DFT results

LT-GePtTi by PET-OMat-S (machine-learned potential) -> V/N 17.9 A^3/atom
Ga3NPSb [#8] by SevenNet-0 (machine-learned potential) -> V/N 20.4 A^3/atom
BiIn3P2 [#119] by r2SCAN -> V/N 29.5 A^3/atom
Al5As4Bi3In2 [#160], +0.8% uniaxial strain along [1-100] by HSE06 -> V/N 28.3 A^3/atom
C2HfTi [#59] by HSE06 -> V/N 11.3 A^3/atom
PtAu2 [C2/m] by HSE06 -> V/N 16.7 A^3/atom
monoclinic Ga2O3, at 10 GPa by r2SCAN -> V/N 10.1 A^3/atom; vs measured: Ga2O3 (C2/m) at ambient pressure: volume 10.44 Å³/atom (273 K, diffraction)
HfSeTe [#12] by HSE06+D3(BJ) -> V/N 26.2 A^3/atom
Al6PAs4Sb [P3m1] by HSE06 -> V/N 23.4 A^3/atom
BMg3N3 [#194], -2% biaxial strain in the (0001) plane by PBEsol -> V/N 12.0 A^3/atom; vs measured: unstrained BMg3N3 (P63/mmc): volume 12.46 Å³/atom (diffraction)
Al2As4BGa [#160] by HSE06 -> V/N 20.6 A^3/atom
In3GaAs4 [P-4m2], +1.5% biaxial strain in the (110) plane by PET-OMAD-S (machine-learned potential) -> V/N 27.2 A^3/atom